First-principles data

Q: What does HSE give for tetragonal LiSiBO4 in I-4?
A: The volume is 9.4 Å³/atom.
Experiment gives LiSiBO4 (I-4) a volume of 9.29 Å³/atom (diffraction).

Task: estimate the r²SCAN result for KPb3 in Pm-3m.
Answer: volume 31.9 Å³/atom

Task: estimate the r²SCAN result for Na2TlAgF6 in R3.
Answer: volume 14.7 Å³/atom

Task: estimate the r²SCAN result for tetragonal V2H in I4_1/amd.
Answer: volume 9.5 Å³/atom

Q: What does r²SCAN give for tetragonal NiPdBe2 in P4/mmm?
A: The volume is 9.9 Å³/atom.

Q: What does r²SCAN+rVV10 give for trigonal Li3TlN in P3m1?
A: The volume is 14.3 Å³/atom.

Task: estimate the r²SCAN result for Cs3PO4 in I-42m.
Answer: volume 22.9 Å³/atom

Q: What does r²SCAN give for La2BiO4Br in P4mm?
A: The volume is 19.4 Å³/atom.

Q: What does r²SCAN+D4 give for hexagonal GaBr3 in P6_3/mmc?
A: The volume is 33.6 Å³/atom.
Measurements on GaBr3 (P21/c) find a volume of 32.76 Å³/atom (diffraction).

Task: estimate the r²SCAN+rVV10 result for Tl2Pd3Se4 in Fmmm.
Answer: volume 23.7 Å³/atom

Q: What does r²SCAN give for tetragonal NaLiZnSe2 in I-4m2?
A: The volume is 21.4 Å³/atom.

Task: estimate the r²SCAN result for cubic CaPd2Ga in Fm-3m.
Answer: volume 17.4 Å³/atom